Task: estimate the r2SCAN result for Nb5AlSn2 in I4/mcm.
Answer: unscreened plasma energy of free electrons 2.96 eV, least unscreened plasma energy over polarisations 2.54 eV, lowest plasmon 19.56 eV, sunlight absorbed by an opaque piece 42 %, daylight through a 10 nm film 21 % and width of hyperbolic range 0.00 eV

Task: estimate the r2SCAN result for Mg6PdIn2 in #189.
Answer: reflectance (450 nm) 78 %, reflectance (550 nm) 77 %, reflectance (633 nm) 80 % and reflectance (650 nm) 81 %

Q: What does r2SCAN+rVV10 give for Sm4NBr2Cl3 in #12?
A: The nearest neighbours (Sm–N) is 2.40 Å, the nearest neighbours (Sm–Cl) is 2.77 Å and the nearest neighbours (Sm–Br) is 2.95 Å.

Task: estimate the r2SCAN+rVV10 result for C10H10N4O3 in #5.
Answer: mean Bader charge (C) 0.47 e, mean Bader charge (H) 0.24 e, mean Bader charge (O) -1.23 e and mean Bader charge (N) -0.85 e

Task: estimate the r2SCAN+rVV10 result for Cs2CeYSe4 in #164.
Answer: site moments (Ce) 1.01 μB

Task: estimate the r2SCAN result for La3Ni4Al2 in #12.
Answer: bulk modulus 81 GPa

Q: What does r2SCAN give for copper tantalum sulfide in #31?
A: The distance to the next valence band is 0.44 eV.

Q: What does r2SCAN give for Co2CrGa in #123?
A: The wavelength (dip in reflectance) is 740 nm and the reflectance (dip in reflectance) is 49 %.

Experimentally, MgCr2O4 (Fd-3m) has an optical gap of 1.95 eV (nanostructure, diffuse reflectance).
Q: What does HSE06 give for magnesiochromite (magnesium chromite)?
A: The calculated least direct gap is 4.74 eV.

Task: estimate the r2SCAN result for Ti4Bi2P in I4/mcm.
Answer: states at the Fermi level per eV per atom of its element (Ti 3d) 1.05, states at the Fermi level per eV per atom of its element (Bi 6s) 0.009, states at the Fermi level per eV per atom of its element (Bi 6p) 0.27 and states at the Fermi level per eV per atom of its element (P 3p) 0.022

Task: estimate the r2SCAN result for Pd3GaO6 in #65.
Answer: resistivity times mean free path along worst axis 137 ×10⁻¹⁶ Ω m²

Task: estimate the r2SCAN+rVV10 result for FrV5Te8 in #12.
Answer: net moment 0.7 μB per atom

Q: What does r2SCAN give for Ti5Ge2Bi in #140?
A: The electrons per atom (filled shells, Bi 6s) is 1.6, the band centre from the Fermi level (filled shells, Bi 6s) is -11.95 eV, the electrons per atom (filled shells, Bi 6p) is 3.7 and the band centre from the Fermi level (filled shells, Bi 6p) is -3.61 eV.

Q: What does r2SCAN+U give for Ca2FeIrO6 double perovskite?
A: The bulk modulus is 176 GPa.

Task: estimate the r2SCAN+rVV10 result for La4AsTe3 in #65.
Answer: calculated band gap with spin-orbit coupling 0.00 eV

Q: What does r2SCAN give for lanthanum diphosphide in #14?
A: The elastic constant (C11) is 125 GPa, the elastic constant (C12) is 44.8 GPa, the elastic constant (C13) is 50.7 GPa, the elastic constant (C22) is 118 GPa, the elastic constant (C23) is 45.8 GPa and the elastic constant (C33) is 142 GPa.

Task: estimate the r2SCAN result for VRuGe in P-3m1.
Answer: magnetisation 0.15 T and spin polarisation at Fermi level -25 %

Task: estimate the r2SCAN result for BaSrCaMg in #99.
Answer: quadrupole coupling size (Sr) 6.46 MHz, highest NQR line (Sr) 1.08 MHz, field gradient Vzz (Ca) 0.10 ×10²¹ V/m², field gradient's asymmetry (Ca) 0.00, quadrupole coupling size (Ca) 0.097 MHz and highest NQR line (Ca) 0.021 MHz

Task: estimate the HSE06 result for Fr2TlSbBr6 in #225.
Answer: calculated band gap 1.3 eV

Q: What does r2SCAN give for Ga5Al in #140?
A: The states at the Fermi level is 0.36 per eV per atom.

Q: What does r2SCAN give for Zr6GeP2 in P-62m?
A: The interband ε2 (0.5 eV) is 38, the interband ε2 (0.75 eV) is 35, the interband ε2 (1 eV) is 37, the interband ε2 (1.25 eV) is 36, the interband ε2 (1.5 eV) is 39 and the interband ε2 (2 eV) is 28.

Q: What does r2SCAN+rVV10 shifted to the HSE06 gap give for Tl2NbO3F in I4mm?
A: The refractive index at 589 nm (across c) is 2.40 and the refractive index at 589 nm (along c) is 2.32.

Task: estimate the r2SCAN+rVV10 result for ZnMnGa4Se8 in P-4.
Answer: net moment 0.0 μB per atom

Q: What does r2SCAN give for La3Pd2PtSn3 in #189?
A: The electrons per atom (filled shells, La 5d) is 2.1, the band centre from the Fermi level (filled shells, La 5d) is -2.62 eV, the electrons per atom (filled shells, La 4f) is 0.2, the band centre from the Fermi level (filled shells, La 4f) is -2.16 eV, the electrons per atom (filled shells, Pd 4d) is 9.2 and the band centre from the Fermi level (filled shells, Pd 4d) is -3.55 eV.

Q: What does r2SCAN give for AgCuSnF6 in #163?
A: The plasma frequency is 1.01 eV, the rms Fermi velocity is 1.35 ×10⁵ m/s, the resistivity times mean free path is 162 ×10⁻¹⁶ Ω m², the lowest plasma frequency is 0.99 eV, the highest plasma frequency is 1.03 eV and the resistivity times mean free path along best axis is 155 ×10⁻¹⁶ Ω m².

Q: What does r2SCAN give for Ti3V3Au2 in #25?
A: The states at the Fermi level per eV per atom of its element (Ti 3d) is 0.76, the states at the Fermi level per eV per atom of its element (V 3d) is 0.88 and the states at the Fermi level per eV per atom of its element (Au 5d) is 0.10.

Task: estimate the HSE06 result for Ca2PO3N in Pnma.
Answer: calculated band gap 5.5 eV

Task: estimate the r2SCAN result for ordered Hf0.25Ti0.75Ru in #47.
Answer: states at the Fermi level per eV per atom of its element (Hf 5d) 0.15, states at the Fermi level per eV per atom of its element (Ti 3d) 0.27 and states at the Fermi level per eV per atom of its element (Ru 4d) 0.11

Task: estimate the r2SCAN result for Fe3Rh4Zn in #166.
Answer: wavelength (dip in reflectance) 600 nm and reflectance (dip in reflectance) 57 %

Q: What does r2SCAN+rVV10 give for C16H32CoN2O16P4 in #2?
A: The quadrupole coupling size (Co) is 104 MHz and the highest NQR line (Co) is 21.6 MHz.

Task: estimate the r2SCAN result for Mg16Al12Ge in #160.
Answer: volume 20 Å³ per atom

Task: estimate the r2SCAN result for Fe2Ga in P63/mmc.
Answer: width of hyperbolic range 0.00 eV and mean interband ε2 from 800 to 2500 nm 24